Simulation summary

TaPbSe2 (P-6m2), at 4 GPa
functional: PBEsol
density of states within about 0.2 eV of the Fermi level: 0.399 states/eV per atom
mean Fermi velocity: 4.958 10⁵ m/s
Drude plasma energy (mean over directions): 4.312 eV
Drude plasma energy (in the basal plane): 5.028 eV
Drude plasma energy (along c): 2.283 eV
resistivity times mean free path, ρλ (mean over directions): 17.85 10⁻¹⁶ Ω m²

InGaAl2Sb4 (#8)
functional: SCAN
theoretical smallest direct gap: 0.296 eV

Ga3NPAs (#44)
functional: PET-MAD-S 1.6 (machine-learned potential)
lowest optical phonon at the zone centre (negative if imaginary): 81.72 cm⁻¹

Sr2WO5 (C2/m)
functional: HSE06@PBE
theoretical band gap: 4.48 eV
measured: Sr2WO5 (Pna21): band gap = 4.0 eV (powder, UV-vis diffuse reflectance)